Computed values

DFT (LDA) run on B19 TiAu martensite finished: N(E) within ~0.4 eV of EF = 1.263 states/eV per atom, spin polarisation near the Fermi level = 2.96 %, maximum atom-resolved spin moment = 0.385 Bohr magnetons; vs measured: ordered moment = 0.15 μB (orthorhombic Pmma, for Ti, neutron diffraction)
r2SCAN+SOC run on HfTi3C2As2 in P3m1 (remark: doubtful: it includes the strain energy of another functional's geometry) finished: E_f = -1.05 eV/atom
hybrid DFT (HSE06) run on Ta2NbO6 in P42/mnm, Sc_Nb defect, 1 in 4 (remark: doubtful: a missing or small moment may come from starting with too little spin, or none) finished: N(E) within ~0.4 eV of EF = 0.200 states/eV per atom
r2SCAN+SOC run on Ru2Cu7Al3 in P3m1 finished: N(E) within ~0.4 eV of EF = 0.460 states/eV per atom
DFT-PBEsol run on LaThPt4Si4 in C2/m finished: N(E) within ~0.4 eV of EF = 0.576 states/eV per atom
DFT (r2SCAN) run on RhCo4Al5 in P4/mmm, Ir substituting for Rh, 1 in 4 (remark: doubtful) finished: N(E) within ~0.4 eV of EF = 0.267 states/eV per atom, spin polarisation near the Fermi level = 29.05 %, total spin moment per cell = 1.874 Bohr magnetons, maximum atom-resolved spin moment = 0.861 Bohr magnetons
DFT (r2SCAN) run on W2MoSi5C8 in R3m finished: cell length a = 3.098 angstrom, lattice parameter c = 65.27 angstrom
hybrid DFT (HSE06) run on Ca8Al11NiO26 in P-4 finished: calculated maximum gap around the Fermi energy = 3.872 eV, calculated occupied-unoccupied gap = 3.872 eV, maximum atom-resolved spin moment = 2.089 Bohr magnetons
OFR2 run on Au2CuZn4 in R-3m, (0001) facet, 13.6 Å film finished: N(E) within ~0.2 eV of EF = 0.271 states/eV per atom
hybrid DFT (HSE06) run on AuSnSb in P3m1, neutral Vac_Au defect, 27-atom cell finished: N(E) within ~0.4 eV of EF = 0.459 states/eV per atom
optB88-vdW run on Y2IrGe in P21/m, (100) facet, 10.7 Å film finished: N(E) within ~0.2 eV of EF = 0.825 states/eV per atom
DFT (r2SCAN) run on NbW3Mo2 in P4/mmm, neutral Vac_W defect (next to 4 Mo and 4 W), 24-atom cell finished: N(E) within ~0.4 eV of EF = 0.618 states/eV per atom
vdW-DF-cx run on CuSiO3 in Pmma (remark: not the ground state) finished: maximum atom-resolved spin moment = 0.001 Bohr magnetons
mBEEF run on Co2NiAl3 in P4/mmm, neutral Vac_Al defect (next to 4 Co and 4 Ni), 24-atom cell finished: N(E) within ~0.4 eV of EF = 0.437 states/eV per atom
DFT-PBEsol run on LaFe2Si, (11-20) slab, about 8 Å thick (on the ordered crystal's own axes), with Os for the outermost Fe finished: magnetization M = 0.44 Bohr magnetons per atom
rev-vdW-DF2 run on Sn2Sb2Se5 in P-3m1, As substituting for Sb, 1 in 8 (remark: doubtful: it includes the strain energy of another functional's geometry) finished: substitution energy = 0.51 eV
hybrid DFT (HSE06) run on MnCoP6 in C2/m, neutral Vac_Mn defect, 32-atom cell finished: N(E) within ~0.4 eV of EF = 0.149 states/eV per atom, spin polarisation near the Fermi level = -24.30 %, total spin moment per cell = 8.412 Bohr magnetons, maximum atom-resolved spin moment = 3.285 Bohr magnetons
DFT (r2SCAN) run on B2 nickel monoaluminide in Pm-3m, Sc_Ni defect, 1 in 16 finished: N(E) within ~0.4 eV of EF = 0.477 states/eV per atom
PET-OMat-S (machine-learned potential) run on Li2ScMnS4 in P2/m, neutral Cu interstitial, 32-atom cell, from the pure elements finished: formation energy E_f = 0.40 eV
DFT-PBEsol run on CuAlTe2 (copper aluminium ditelluride) in Fdd2 finished: me* = 0.10 m_0
r2SCAN-L run on MgNiSi3 in I4mm, neutral Si vacancy (5-fold site), 25-atom cell finished: N(E) within ~0.4 eV of EF = 0.361 states/eV per atom
DFT (LDA) run on Pd5InSe in P4/mmm finished: N(E) within ~0.4 eV of EF = 0.438 states/eV per atom
DFT (r2SCAN) run on half-Heusler HoPdBi finished: magnetization M = 1.23 Bohr magnetons per atom
DFT (r2SCAN) run on Ba2SrMnS4O2 in I4/mmm (remark: doubtful: it includes the strain energy of another functional's geometry) finished: E_f = -1.73 eV/atom
hybrid DFT (HSE06) run on Rb2ZnTe2 in Ibam, Se substituting for Te, 1 in 12 finished: substitution energy = -0.30 eV
DFT-PBEsol run on YPt3As in I4mm finished: N(E) within ~0.2 eV of EF = 0.406 states/eV per atom, G_VRH = 53.75 GPa, Young's modulus (Voigt–Reuss–Hill average) = 146.2 GPa, single-crystal elastic constant C11 = 211.3 GPa, single-crystal elastic constant C12 = 157.6 GPa, single-crystal elastic constant C13 = 133.0 GPa
r2SCAN+SOC run on Ca3Ga2Ge4 in C2/m (remark: doubtful: it includes the strain energy of another functional's geometry) finished: E_f = -0.55 eV/atom
r2SCAN+SOC run on HfNb2B4 in Immm, C_B defect (9-fold site), 1 in 20 finished: N(E) within ~0.4 eV of EF = 0.189 states/eV per atom
DFT-PBEsol run on Sc4ZrRh in C2/m, (110) surface, 12.6 Å film finished: surface formation energy = 1.61 J m⁻²
DFT (LDA) run on Mn2FeGa in Fm-3m, (110) surface, 6.1 Å film finished: magnetization M = 2.07 Bohr magnetons per atom
hybrid DFT (HSE06) run on MgCu5 in C2/m finished: calculated electronic band gap = 0.00 eV
hybrid DFT (HSE06) run on Cu4In4TeSe3S4 in P1 (remark: doubtful: the k-mesh, or the interpolation on it, may be too coarse) finished: alloy formation enthalpy from the P1 parent compounds CuInSeS and CuInTeS = 7.902 meV atom⁻¹